1. ordered W0.5Mo0.5S0.25Se1.75 [P3m1]: r²SCAN+rVV10 mean electron mass 0.67 m_e
2. YCuSi (yttrium copper silicide) [P4/nmm]: PBEsol volume 17.9 Å³/atom; vs experimental value: YCuSi (P63/mmc): volume = 18.49 Å³/atom (diffraction)
3. Sr3SnHf2O9 [P4/mmm], at 1.5 GPa: PBEsol volume 13.6 Å³/atom
4. AgBi2SiTe4 [P2/m], under 2 GPa pressure: PBEsol lattice constant a 7.622 Å, lattice constant b 4.136 Å, lattice constant c 7.157 Å, density 8.246 g/cm³, mean distance to the nearest neighbour 2.916 Å, mean distance from the Si site to its 6 nearest neighbours 2.838 Å
5. β-tridymite O2Si [P6_3/mmc]: rigid-ion Morse (force field) volume 17.0 Å³/atom; vs experimental value: volume = 15.23 Å³/atom (diffraction)
6. Hf-Fe-Co compound Hf2FeCo6 [C2/m], (010)-plane biaxial strain: +3%: PBEsol+SOC density of states within about 0.2 eV of the Fermi level 1.383 states/eV per atom, largest spin moment on one atom 1.992 μB, largest orbital moment on one atom, in size 0.080 μB
7. ZrSi2 (zirconium silicide) [P6_422]: WC theoretical band gap 0.00 eV; vs experimental value: ZrSi2 (phase not stated): band gap = 0 eV (metallic, no gap)
8. HfInTe2 (hafnium indium telluride) [R-3m]: r2SCAN energy of formation -0.61 eV/atom